DFT results

| compound | symmetry | system | theory | result | lab value |
|---|---|---|---|---|---|
| ZnZr₂ | #139 | - | r²SCAN+rVV10 | magnetization M 0.00 μB per atom | - |
| AlPt | #194 | - | r²SCAN | calculated electronic band gap 0.00 eV | AlPt (cubic chiral B20 (FeSi type), P213): band gap 0 eV (metallic, no gap) |
| HgInPb | P3m1 | - | r²SCAN | enthalpy of formation 0.01 eV/atom | - |
| Ba₂O₆SnTi | #225 | temperature: 600, bands: hse06, carriers: electrons, doping: 21 | AMSET (r²SCAN's bands fitted to HSE06's, with spin-orbit coupling) | thermopower from AMSET at 600 K for electron doping of 10²¹ cm⁻³ -80 μV K⁻¹ | - |
| BiLiSe₃Sr | #44 | - | r²SCAN+rVV10 | enthalpy of formation -1.30 eV/atom | - |
| KCu2S2 | P-3m1 | - | rev-vdW-DF2 | enthalpy of formation -0.60 eV/atom | - |
| rock-salt ScS | Fm-3m | - | r²SCAN | phonon-limited resistivity at 300 K along the most conductive direction (r2SCAN) 33.06 μΩ·cm; resistivity ratio of the least conductive to the most conductive direction at the r2SCAN level 1; Ziman resistivity ρ_e-ph at T = 77 K (r²SCAN) 5.64 μΩ·cm; r2SCAN phonon-limited TCR at 300 K 0.357 % per K; electron transport lifetime τ_tr at 300 K (Drude model, r2SCAN) 3.3 fs; Drude plasma frequency calculated with r2SCAN 6.70 eV | - |
| FNaO₆W₂ | #9 | - | r²SCAN | crystal density 6.18 g cm⁻³; formation energy ΔE_cp relative to the most competing phases 131 meV per atom; cohesive energy per atom 5.81 eV/atom | - |
| Al₁₂Mo | #204 | - | PBEsol, Reuss's bound at 300 K | PBEsol Reuss bulk modulus K_R at 300 K 90.4 GPa | - |
| ordered PbBr₀.₅Cl₁.₅ | #160 | - | r²SCAN | formation energy ΔE_cp relative to the most competing phases 32 meV per atom | - |
| Bi₂Sn₂Sr | #166 | - | r²SCAN | plasmonic quality factor −ε_1/ε_2 at 532 nm 0.00; spectral reflectance at 532 nm 61 %; daylight transmittance at a film thickness of 10 nm 12 % | - |
| Hg₃Y | #194 | - | r²SCAN | enthalpy of formation -0.42 eV/atom | - |
| La₆ScTl | #225 | - | r²SCAN | crystal density 6.77 g cm⁻³; cohesive energy per atom 3.83 eV/atom; electronic density of states at the Fermi level N(E_F) 1.373 per eV per atom | - |
| F₉Hg₆PTe₄ | #1 | - | HSE06 | calculated minimum direct energy gap 3.41 eV | - |
| CClO₂Rb | #12 | - | a fit to the RPA's screening (on r²SCAN's bands) | range-separation parameter μ 1.24 Å⁻¹ | - |
| CuCoMn2O6 | P1 | - | PET-OMat, Reuss's bound at 300 K (on a structure that the potential relaxed and DFT didn't) | MLFF Reuss bound on the bulk modulus at T = 300 K 153 GPa | - |
| CaZn | Pm-3m | - | r²SCAN | electron-phonon resistivity at 300 K 14.2 μΩ·cm | - |
| Cr₂S₄Sn | #10 | - | r²SCAN+rVV10 | magnetization M 0.86 μB per atom | - |
| Ge₂K₄SiTe₆ | #4 | - | at 0 K, r²SCAN | largest linear electro-optic coefficient at constant strain 13.10 pm/V; clamped (n³r)_max 253.6 pm/V; highest ratio of constant-strain n³r to relative permittivity along the field 11.77 pm/V | - |
| silver tetrabromomercurate | #82 | - | DD-r²SCANH with spin-orbit coupling | DD-r2SCANH minimum direct gap minus fundamental gap 0.00 eV | - |
| AgCaNaO₂ | #107 | - | LAK | magnetization M 0.00 μB per atom | - |
| AlBa₄Si₃ | #26 | - | r²SCAN, from the Fermi surface | ⟨ω_p⟩ 1.38 eV | - |
| Na3PO4 | Pmn21 | - | r²SCAN+rVV10 | magnetization M 0.00 μB per atom | - |
| Cu₂I₂KSr₂ | #187 | - | r²SCAN | calculated electronic band gap 0.00 eV | - |